r²SCAN+rVV10 run on N1 O7 Te2 in No. 62 finished: ΔHf = -0.66 eV/atom
r²SCAN shifted to the HSE06 gap run on GdErO2Se in P3m1 finished: n∞ = 2.25, electronic contribution to the dielectric constant = 5.08, optical constant n at 589 nm = 2.33, long-wavelength Δn = 0.040, birefringence Δn at 589 nm = 0.042, Abbe value = 24
r²SCAN+rVV10 run on C10H10Br2Cl6N2Sn in No. 14 finished: hole mass along the b-axis = 8.6 m0, valence-band hole effective mass at an angle of 4° to c = 14 m0, hole effective mass mh* at 4° from the (100) normal = 16 m0
r²SCAN+rVV10 run on ordered Sr0.5Ca2.5Sb2 in No. 12 finished: effective mass of electrons = 0.63 m0
r²SCAN+U+rVV10 run on F3 Ni1 O1 in No. 2 finished: dE_g/dP = -8.4 meV/GPa, calculated change in band gap per unit volumetric strain = 0.19 eV, calculated direct band gap deformation potential ∂Eg,dir/∂ln V = 0.49 eV, d ln μ/d ln V of the magnetic moment μ = 0.18, B = 23.0 GPa
r²SCAN+rVV10 shifted to the HSE06 gap run on H14SiC4N2F6 in No. 2 finished: n∞ = 1.47, electronic contribution to the dielectric constant = 2.16, optical constant n at 589 nm = 1.48, long-wavelength Δn = 0.007, birefringence Δn at 589 nm = 0.008, Abbe value = 99
HSE06 run on paramontroseite VO2 in Pnma finished: calculated min. direct gap = 1.08 eV
r2SCAN run on CaPdBi in Pnma finished: Im ε_inter at ħω = 0.5 eV = 27, Im ε_inter at ħω = 0.75 eV = 20, Im ε_inter at ħω = 1 eV = 20, Im ε_inter at ħω = 1.25 eV = 13, Im ε_inter at ħω = 1.5 eV = 7.8, Im ε_inter at ħω = 2 eV = 9.3
r2SCAN run on Ag4 Au7 Zn1 in No. 2 finished: EFG Vzz (Zn) = -6.42 ×10²¹ V/m², asymmetry parameter of the electric field gradient at Zn = 0.44, Zn quadrupolar coupling constant CQ (absolute value) = 18.9 MHz, max. NQR freq. (Zn) = 5.49 MHz
r2SCAN run on Co8 Hf3 Nb1 in No. 160 finished: NN Co–Co separation = 2.42 angstrom, closest Hf–Co contact distance = 2.79 angstrom, closest Nb–Co contact distance = 2.79 angstrom
r2SCAN run on Ag1 Cu2 P1 Se4 in No. 121 finished: mean Bader charge on silver atoms = 0.35 e, mean Bader charge on copper atoms = 0.44 e, mean Bader charge on phosphorus atoms = 0.47 e, mean Bader charge on selenium atoms = -0.42 e
r2SCAN run on Ir1 Ni2 Sr2 in No. 71 finished: mean Bader charge on strontium atoms = 1.27 e, mean Bader charge on nickel atoms = -0.59 e, mean Bader charge on iridium atoms = -1.37 e
r2SCAN run on O8 Sn1 Ti3 in No. 3 finished: C44 = 88.8 GPa, C55 = 124 GPa, C66 = 83.0 GPa, C15 = -3.0 GPa, C25 = -9.7 GPa, C35 = 0.7 GPa
r²SCAN+rVV10 run on I1 Pd1 Te1 in No. 131 finished: I 5p electron count per atom (filled states) = 5.2, occupied I 5p band centre relative to EF = -3.01 eV
r2SCAN run on C1 Ga1 Sc2 Ti1 in No. 123 finished: ρλ product along the least favorable axis = 21.5 ×10⁻¹⁶ Ω m²
r2SCAN run on Cu3 Pd1 Rh1 in No. 8 finished: mean Bader charge on rhodium atoms = -0.19 e, mean Bader charge on palladium atoms = -0.25 e, mean Bader charge on copper atoms = 0.15 e
r²SCAN+rVV10 run on C8HCsN4O2 in No. 2 finished: EFG Vzz (Cs) = -3.08 ×10²¹ V/m², asymmetry parameter of the electric field gradient at Cs = 0.34, Cs quadrupolar coupling constant CQ (absolute value) = 0.255 MHz, max. NQR freq. (Cs) = 0.054 MHz, EFG Vzz (H) = 2.68 ×10²¹ V/m², asymmetry parameter of the electric field gradient at H = 0.20
r2SCAN run on ScTiCo in P4/nmm finished: unscreened free-electron (Drude) plasma energy = 3.28 eV, smallest principal value of unscreened ħω_p = 3.06 eV, ħω of the lowest plasmon = 14.07 eV, total solar absorptance of an opaque surface = 47 %, luminous transmittance T_lum for a 10 nm thin film = 29 %, spectral width of the indefinite-permittivity range = 0.00 eV
r2SCAN run on YPd2Cu3 in P6/mmm finished: Im ε_inter at ħω = 3 eV = 11, Im ε_inter at ħω = 5 eV = 5.5
HSE06 run on Ag1 Bi1 S2 in No. 166 finished: calculated band gap Eg = 1.11 eV [experiment: Ag1 Bi1 S2 (alloy, Fm-3m): band gap = 0.98 eV (295 K, UV-Vis-NIR absorption)]
r2SCAN run on Am2 Co1 Ra1 S5 in No. 140 finished: orbital-resolved DOS at EF for Ra 6d (eV⁻¹ per Ra atom) = 0.057, orbital-resolved DOS at EF for Co 3d (eV⁻¹ per Co atom) = 0.32, orbital-resolved DOS at EF for Am 6d (eV⁻¹ per Am atom) = 0.091, orbital-resolved DOS at EF for Am 5f (eV⁻¹ per Am atom) = 2.25, orbital-resolved DOS at EF for S 3p (eV⁻¹ per S atom) = 0.24
r²SCAN shifted to the HSE06 gap run on Ir1 Nb3 O24 P6 in No. 146 finished: n∞ = 1.89, electronic contribution to the dielectric constant = 3.57, optical constant n at 589 nm = 2.07, long-wavelength Δn = 0.004, birefringence Δn at 589 nm = 0.001, threshold energy for direct absorption of 1 per micrometer = 2.37 eV
r²SCAN+rVV10 shifted to the HSE06 gap run on Se3 V2 in No. 12 finished: calculated E_onset − Eg = 0.08 eV, threshold energy for direct absorption of 10 per micrometer = 0.61 eV, α at 589 nm (direct transitions only) = 33 per μm, limiting efficiency of a 0.5-micrometre-thick solar cell based on the direct absorption spectrum = 5.3 %
r2SCAN run on Ti2VGa in Ama2 finished: modulus of elasticity in shear = 65.4 GPa, elastic modulus (E) = 166 GPa, Poisson's ratio = 0.27, mass density = 5.78 g/cm³, B = 122 GPa, universal anisotropy index A^U = 0.06
r²SCAN+rVV10 run on C15H18N2O5 in No. 2 finished: closest H–O contact distance = 0.98 angstrom, closest H–N contact distance = 1.03 angstrom, closest C–H contact distance = 1.08 angstrom, closest C–O contact distance = 1.22 angstrom, closest C–N contact distance = 1.33 angstrom, NN C–C separation = 1.38 angstrom
r2SCAN run on Al2 Sn2 Y3 in No. 71 finished: NN Al–Al separation = 2.47 angstrom, closest Al–Sn contact distance = 2.68 angstrom, closest Y–Sn contact distance = 3.12 angstrom, closest Y–Al contact distance = 3.17 angstrom
r2SCAN run on Ba1 Cs1 F6 In1 in No. 74 finished: mean Bader charge on cesium atoms = 0.94 e, mean Bader charge on barium atoms = 1.73 e, mean Bader charge on indium atoms = 2.17 e, mean Bader charge on fluorine atoms = -0.81 e
r²SCAN shifted to the HSE06 gap run on O6 Pm1 Se2 Tl1 in No. 15 finished: n∞ = 1.94, electronic contribution to the dielectric constant = 3.77, optical constant n at 589 nm = 1.99, long-wavelength Δn = 0.115, birefringence Δn at 589 nm = 0.125, Abbe value = 30
HSE06 run on Cl7 K1 Sn3 in No. 12 finished: calculated band gap Eg = 3.13 eV
r²SCAN+U run on Ag1 Co1 F5 in No. 15 finished: C46 = -5.8 GPa
r²SCAN+rVV10 run on Ac1 Cr4 Se8 in No. 166 finished: DOS at the Fermi level (SOC included) = 0.29 per eV per atom
r2SCAN run on Ba3Ag2Si2 in C2/m finished: C11 = 47.8 GPa, C12 = 28.8 GPa, C13 = 22.2 GPa, C22 = 55.0 GPa, C23 = 21.4 GPa, C33 = 54.3 GPa